Simulation summary

CuInSn (P63mc, No. 186), constrained to the AuInSn lattice | GGA-PBEsol | resistivity at 300 K: 22.8 μΩ cm
Ti2CuAl (Pmmm, No. 47) | GGA-PBEsol | resistivity at 300 K: 24.6 μΩ cm
MgLa3O (Pm-3m, No. 221) | GGA-PBEsol | resistivity at 300 K: 20.6 μΩ cm
Zr2CuP (Amm2, No. 38) | r²SCAN | resistivity at 300 K: 28.2 μΩ cm
Zr2PdGa (P4/mmm, No. 123) | r²SCAN | resistivity at 300 K: 29.8 μΩ cm
Nb4AlGeC2 (P-6m2) | GGA-PBEsol | resistivity at 300 K: 18.3 μΩ cm
TaVGe (Fmmm) | r²SCAN | resistivity at 300 K: 89.4 μΩ cm
ScPtZn (Cmcm) | r²SCAN | resistivity at 300 K: 14.4 μΩ cm
ZrW2Mo2C5 (P3m1, No. 156) | GGA-PBEsol | resistivity at 300 K: 24.6 μΩ cm
NbMoN (P4/nmm, No. 129) | r²SCAN | resistivity at 300 K: 14.0 μΩ cm
Sr2Al3Sn (R-3m, No. 166) | r²SCAN | resistivity at 300 K: 25.8 μΩ cm
Au2In3 (P-3m1, No. 164) | r²SCAN | resistivity at 300 K: 15.7 μΩ cm
AuAg5 (P4/mmm, No. 123) | r²SCAN | resistivity at 300 K: 2.3 μΩ cm
AgAl4 (C2/m, No. 12) | GGA-PBEsol | resistivity at 300 K: 6.0 μΩ cm
delafossite PdCoO2 (R-3m, No. 166), under uniaxial strain of +1% in the [0001] direction | GGA-PBEsol | resistivity at 300 K: 4.5 μΩ cm [experiment: unstrained PdCoO2 (R-3m): resistivity 1070 μΩ cm (single crystal, along c, 300 K)]
Nb2W2CN3 (P3m1, No. 156) | GGA-PBEsol | resistivity at 300 K: 14.8 μΩ cm
MoIr (Amm2) | GGA-PBEsol | resistivity at 300 K: 30.4 μΩ cm
V3Cu2 (I4/mmm) | GGA-PBEsol | resistivity at 300 K: 30.3 μΩ cm
beta-LiAl, under biaxial strain of +1.5% in the (110) plane | GGA-PBEsol | resistivity at 300 K: 33.2 μΩ cm [experiment: unstrained LiAl (NaTl type, Fd-3m): resistivity 10 μΩ cm (approximate value)]
Ti4AgC2Sb (P-6m2, No. 187) | GGA-PBEsol | resistivity at 300 K: 32.0 μΩ cm
YSc3 (P63/mmc, No. 194) | GGA-PBEsol | resistivity at 300 K: 58.7 μΩ cm
MgPt2Zn2Ga2 (R-3m, No. 166) | r²SCAN | resistivity at 300 K: 8.6 μΩ cm
Pt3Cu (I4/mmm) | GGA-PBEsol | resistivity at 300 K: 20.5 μΩ cm
PtRh3 (Pmm2, No. 25) | r²SCAN | resistivity at 300 K: 16.6 μΩ cm